Calculated properties

Al4PN3 (space group P-43m) by PBEsol => Vickers hardness (empirical model) 12.51 GPa, polycrystalline longitudinal sound velocity 9.452 km s⁻¹, transverse wave speed c_T in a polycrystalline solid 5.278 km s⁻¹, Θ_D (elastic) 751.3 K
Zn5PbS3Se3 (space group Cm) by r2SCAN => harmonic mean of the directional hole effective masses 0.665 m_e
ordered Cd0.75Zn0.25S0.5Se0.5 (space group P3m1) by HSE06 => calculated E_g^dir 1.734 eV
NbZrCN (space group P4/mmm) by PBEsol => a 3.205 angstrom, c lattice constant 4.477 angstrom, density ρ 7.590 g/cm³, mean NN distance 2.238 angstrom, minimum distance from Nb to its nearest neighbors 2.238 angstrom, d_max from Nb to its first coordination shell 2.266 angstrom
InGaAlN3 (space group Cmc21), at 5 GPa by MACE-MPA-0 (machine-learned potential) => average volume per atom 12 Å³/atom
Cu4Ru (space group R-3m) by r2SCAN => average DOS within approximately ±0.2 eV of the Fermi level 0.624 states/eV per atom
Al2Cu9Ni (space group P-3m1), under 2.5 GPa by rev-vdW-DF2 => average DOS within approximately ±0.4 eV of the Fermi level 0.376 states/eV per atom
α-quartz SiO2 (space group P3_121) by r2SCAN => ΔE relative to P6222 -8.24 meV per atom
CdB2HfO6 (space group R-3), under 6 GPa by PBEsol => a 4.871 angstrom, c lattice constant 15.19 angstrom, density ρ 6.521 g/cm³, mean NN distance 1.534 angstrom, minimum distance from O to its nearest neighbors 1.374 angstrom, d_max from O to its first coordination shell 1.374 angstrom
InGaTe2 (space group P3m1) by SCAN => calculated E_g 0.3 eV
Cd2Mg5O7 (space group C2/m), (001)-plane biaxial strain: -3%, cell clamped out of plane by PBE+D3(BJ) => calculated E_g^dir 2.806 eV
NbTaO5 (space group Pm), (001)-plane biaxial strain: +2% by PET-MAD-S 1.6 (machine-learned potential) => average volume per atom 14 Å³/atom
TiSSe, 2D sheet by LDA => work function Φ 5.6 eV
Al2YLaSe6 (space group R32) by PBEsol => harmonic mean of the directional hole effective masses 0.288 m_e
LuNiAs (space group Cmcm) by PBE => maximum site-projected spin moment 0.000 Bohr magnetons
In2S2Te (space group I4/mmm) by r2SCAN => formation energy from the elements -0.2 eV per atom
Cu2AgPt (space group R-3m), under uniaxial strain of -0.8% in the [0001] direction by PBE => average volume per atom 14 Å³/atom
InPt6P (space group P4/mmm) by PET-MAD-S 1.6 (machine-learned potential) => shear modulus (VRH average) 36.32 GPa, aggregate Young's modulus Y (VRH) 102.5 GPa, elastic stiffness constant C11 214.2 GPa, elastic stiffness constant C12 188.4 GPa, elastic stiffness constant C13 167.5 GPa, elastic stiffness constant C33 251.7 GPa
HfTiSi4 (space group Amm2) by PBEsol => average DOS within approximately ±0.2 eV of the Fermi level 0.230 states/eV per atom
SnC (space group P3m1) by HSE06@PBE => calculated E_g 1.6 eV
ZnF2 (space group Fm-3m) by r2SCAN => average volume per atom 10 Å³/atom; vs experimental value: ZnF2 (P42/mnm): volume 11.56 Å³/atom (diffraction)
InGaN2 (space group P3m1), +1% biaxial strain in the (0001) plane by PBEsol (remark: without LO-TO splitting) => maximum zone-center phonon frequency (no LO-TO splitting) 636 cm-1
rutile-type RuO2 by PET-MAD-S 1.6 (machine-learned potential) (remark: without LO-TO splitting) => maximum zone-center phonon frequency (no LO-TO splitting) 698 cm-1; vs experimental value: highest zone-centre phonon 716 cm⁻¹ (rutile, single crystal, B2g, highest of Raman-active modes only, Raman scattering)
PdPtSe2S2, 2D sheet, biaxial in-plane strain ε = +1.6% by HSE06 => ionization energy 6.2 eV